formula; space group; system; measured; method; remark; result
(010) Cu2MgSiSe3Te surface; Cm, No. 8; 4.1 Å slab; -; LDA; doubtful: it includes the strain energy of another functional's geometry; γ_surf 0.64 J/m2
(101) HgAg2I4 surface; I-42m, No. 121; 11.3 Å slab; HgAg2I4 (I-4): band gap 2.45 eV (nanostructure, diffuse reflectance); HSE06; -; calculated energy band gap 2.69 eV
ZnCdMgSe3; Imm2, No. 44; neutral H_{i}, supercell size: 30 atoms; -; SCAN+rVV10; -; calculated highest occupied to lowest unoccupied eigenvalue gap 0.948 eV
CrRh3; Pm-3m; Ni substituting for Cr, 1 in 8; -; PBEsol; doubtful; "density of states within about 0.4 eV of the Fermi energy 1.072 states/eV per atom; spin polarization P close to the Fermi level 23.72 %; total magnetic moment per cell 6.724 μ_B; max. atomic spin moment m_s 1.836 μ_B"